A (10-10) film of CuIn (about 11 Å thick, with Sn for the outermost In) was studied in DFT-PBEsol, where its workfunction equals 4.5 eV.

Fe4 Ni3 Pd2 Pt1 (space group P4mm) was studied in DFT-r2SCAN, where its unit-cell parameter a equals 2.648 Å and its c equals 18.00 Å.

Within PBEsol+DMFT, the (110) face of Os1 P4 Ru1 (space group P2/m) (5.0 Å film) is found to have a largest long-lived d-shell local moment in the paramagnetic state of 0.041 μB and a max. d-shell μ$_{inst}$ of 1.440 μB.

Within LDA (VWN), CaZr2TeO8 (space group Cmmm) is found to have a computed largest eigenvalue gap in the neighborhood of the Fermi level of 2.111 eV and a computed HOMO-LUMO gap of 2.111 eV.

Within r²SCAN+D3(BJ)-ATM, a $\mathrm{Na_{Ba}}$ center in Ba3 O9 W2 (space group R$\bar{3}$c) (1 in 6) is found to have a total spin moment m$_{s}$ of the cell of 1 μB and a maximum site-projected spin moment of 0.694 μB.

Within DFT-PBEsol, a $\mathrm{Ta_{W}}$ center (next to 8 W) in Mo1 W3 (space group Fm$\bar{3}$m) (1 in 24) (remark: doubtful) is found to have a N(E) within ~0.4 eV of E$_{F}$ of 0.537 states/eV per atom.

Within DFT-r2SCAN, I substituting for Te in LuAgTe2 (space group P-3m1) (1 in 18) is found to have a substitution energy of 0.5 eV.

Within PET-OMat-S (machine-learned potential), B1 C1 Co1 La1 (space group P4/nmm) (remark: without LO-TO splitting) is found to have a highest phonon wavenumber at q = 0 (without LO–TO splitting) of 968 1/cm.

SiO2 (space group P21/c) was studied in DFT-HSE06, where its formation enthalpy equals -2.9 eV per atom. As measured, SiO2 (P3121) has a formation enthalpy of -910.9 kJ/mol (298 K, Kubaschewski thermochemical tables).

Within DFT-HSE06, Mg substituting for Mn in Mn2Fe2Co (space group I4/mmm) (1 in 10) (remark: doubtful: it includes the strain energy of another functional's geometry) is found to have a substitution energy of -1.5 eV.

A $\mathrm{v_{Ag}}^{×}$ center (10-fold site) in Ag3 Au8 Ga2 (space group Cmmm) (26-atom cell, from the pure elements) was studied in DFT-HSE06 (remark: doubtful: it includes the strain energy of another functional's geometry), where its ΔE$_{f}$ equals 0.7 eV.

Within DFT-PBEsol, the (001) surface of TaPt (space group Pmma) (5.0 Å film) is found to have a N(E) within ~0.2 eV of E$_{F}$ of 0.966 states/eV per atom.

Within PBEsol+DMFT, MnFe4 (space group I4/mmm) is found to have a largest long-lived d-shell local moment in the paramagnetic state of 1.759 μB and a max. d-shell μ$_{inst}$ of 2.588 μB.

Within DFT-HSE06, the (010) face of Mg3 S2 Se1 (space group Cc) (6.1 Å film) is found to have an EA of 2.8 eV.

YbNiC2 (space group Amm2) was studied in DFT-PBEsol, where its total magnetic moment per atom equals 0.0 μ_B/atom.

Within r²SCAN+rVV10, Ca2 O8 V3 (space group C2/m) is found to have a maximum site-projected spin moment of 0.855 μB.

A $\mathrm{B_{i}}^{×}$ center in Cu2 Ge1 Ti1 (space group P4/mmm) (32-atom cell, from the pure elements) was studied in DFT-r2SCAN, where its ΔE$_{f}$ equals 0.5 eV.

Within GAM, the (100) face of Ca1 Co1 Ge2 Mn1 (space group I$\bar{4}$m2) (7.9 Å film) is found to have a computed bandgap of 0.0 eV.

A $\mathrm{Nb_{Mo}}^{×}$ center in Mo1 Nb6 Sn1 (space group Pm$\bar{3}$) (32-atom cell) was studied in BEEF-vdW, where its N(E) within ~0.4 eV of E$_{F}$ equals 0.788 states/eV per atom.

A (010) thin film of O2 Pb1 (about 15 Å thick, with S for the outermost O) was studied in DFT-PBEsol, where its workfunction equals 6.0 eV.

Cu substituting for Hg in Ag2HgGeSe2Te2 (space group C2) (1 in 4) was studied in DFT-HSE06, where its computed largest eigenvalue gap in the neighborhood of the Fermi level equals 0.425 eV and its computed HOMO-LUMO gap equals 0.000 eV.

Within HISS, a $\mathrm{Ga_{In}}$ center (site 1 of 2) in Cu1 In1 S5 Zn3 (space group P1) (1 in 4) is found to have a computed largest eigenvalue gap in the neighborhood of the Fermi level of 2.965 eV and a computed HOMO-LUMO gap of 2.965 eV.

Within DFT-HSE06, a $\mathrm{Hg_{Al}}$ center in Ag5 Al2 Au5 (space group C2/m) (1 in 6) is found to have a substitution energy of 0.7 eV.

Within DFT-HSE06, Ba1 In1 Pt1 Zn1 (space group R3m) (remark: doubtful: it includes the strain energy of another functional's geometry) is found to have a formation enthalpy of -0.6 eV per atom.

The (001) face of orthorhombic antiperovskite Ba$_{3}$GeO (7.4 Å film) was studied in DFT-r2SCAN, where its surface energy σ equals 0.4 J m-2.

Within DFT-PBEsol, B2 In1 Nb4 P1 (space group P$\bar{6}$m2) is found to have a lowest ω$_{opt}$(Γ) (< 0 if imaginary) of 82.28 1/cm.

Hf3Ti2C5 (space group C2/m) was studied in OFR2, where its N(E) within ~0.4 eV of E$_{F}$ equals 0.149 states/eV per atom.

The (10$\bar{1}$1) face of Ca3 N2 (space group P$\bar{3}$m1) (14.8 Å film) was studied in TASK, where its IP equals 1.8 eV.

Bi1 Br4 Cl2 In1 Rb2 (space group P1) was studied in DFT-HSE06, where its mean atomic volume equals 39 A^3/atom.

The (100) face of As1 Cr1 Te1 (space group Pca2$_{1}$) (6.3 Å film) was studied in DFT-PBEsol, where its EA equals 4.6 eV.

The (101) face of Al8 Rh1 (space group I4/mmm) (10.7 Å film) was studied in HSEsol, where its N(E) within ~0.2 eV of E$_{F}$ equals 0.336 states/eV per atom.

The (10-10) surface of CoPtCu4 (space group P-3m1) (4.5 Å film) was studied in DFT-HSE06, where its N(E) within ~0.2 eV of E$_{F}$ equals 0.280 states/eV per atom, its spin polarization near the Fermi level equals 4.97 % and its maximum site-projected spin moment equals 2.126 μB.